Li4SeS [#123]; GW (G₀W₀@PBE); calculated energy band gap: 4.47 eV
wurtzite ZnO [P63mc], at 8 GPa; r2SCAN; calculated energy band gap: 1.31 eV [measured: ZnO (wurtzite, P63mc) at ambient pressure: band gap = 3.2 eV]
NbAs (niobium arsenide) [#109], cell parameters taken from NbP; PBEsol; calculated energy band gap: 0.00 eV [measured: unstrained NbAs (I41md): band gap = 0 eV (a metal, no gap)]
SnGeO4 [#119], (100)-plane biaxial strain: -3%; GLLB-SC; calculated energy band gap: 3.80 eV
rock salt strontium sulfide [#225]; GW (G₀W₀@PBE); calculated energy band gap: 3.88 eV [measured: band gap = 4.1 eV]
half-Heusler MgLiAs; SCAN; calculated energy band gap: 1.76 eV
Ba2N (dibarium nitride) [#166], under 1 GPa; r2SCAN; calculated energy band gap: 0.00 eV [measured: Ba2N (R-3m) at ambient pressure: band gap = 0 eV (metallic, no gap)]
Zn2SeTe [P-4m2], +1% uniaxial strain along [001]; PBEsol+D3; calculated energy band gap: 0.94 eV [measured: unstrained ZnSe0.5Te0.5 (alloy, F-43m): band gap = 2.3 eV]
wurtzite boron phosphide; HSE06; calculated energy band gap: 1.70 eV [measured: BP (F-43m): band gap = 2.0 eV (300 K)]
yttrium gallium nitride (YGaN2) [#156]; GW (G₀W₀@PBE); calculated energy band gap: 1.64 eV
indium gallium nitride (In2GaN3) [#164]; PBEsol+SOC; calculated energy band gap: 0.43 eV
LiGaSi [F-43m], on the lattice of LiAlSi; HSE06; calculated energy band gap: 0.74 eV
potassium lithium selenide (KLiSe) [#129]; PBE0@PBE; calculated energy band gap: 4.32 eV
rock salt rubidium chloride [#225]; GW (G₀W₀@PBE); calculated energy band gap: 7.76 eV [measured: band gap = 8.3 eV]
cubic tantalum carbide, under 6 GPa; PBE; calculated energy band gap: 0.00 eV
zinc blende aluminum arsenide [#216], cell parameters taken from GaAs; HSE06@PBE; calculated energy band gap: 2.09 eV [measured: unstrained AlAs (zincblende, F-43m): band gap = 2.15 eV (300 K, indirect, excitonic gap, photoluminescence)]
delafossite CuScO2 [#166], under 7.5 GPa; PBEsol; calculated energy band gap: 2.16 eV [measured: CuScO2 (3-layer polytype, R-3m) at ambient pressure: optical gap = 3.88 eV (powder, UV-vis absorption spectra)]
layered perovskite strontium orthotitanate, (001)-plane biaxial strain: -2%; HSE06; calculated energy band gap: 3.59 eV [measured: unstrained Sr2TiO4 (K2MgF4-type layered perovskite, I4/mmm): band gap = 3.46 eV (powder, diffuse reflectance spectroscopy)]
titanium ruthenium platinum silicide (TiRuPtSi2) [#119], cell parameters taken from ZrRuPtSi2; PBE+SOC; calculated energy band gap: 0.00 eV
B1 strontium selenide; r2SCAN; calculated energy band gap: 2.69 eV [measured: band gap = 3.81 eV (NaCl type, single crystal, 2 K, indirect, X conduction band to Γ valence band)]
indium aluminum nitride (InAlN2) [#160]; PBE; calculated energy band gap: 0.85 eV [measured: Al0.5In0.5N (alloy, wurtzite, P63mc): optical gap = 2.56 eV (film, sputtered on sapphire, degenerate n-type 10^20-10^21 cm-3, Burstein-Moss shifted)]
tungsten silicide (WSi) [#221], cell parameters taken from RuSi; revPBE; calculated energy band gap: 0.00 eV
BaAlSiH [Cm]; HSE06@PBE; calculated energy band gap: 1.11 eV
Li3As (lithium arsenide) [#194], cell parameters taken from Li3P; PBEsol; calculated energy band gap: 0.38 eV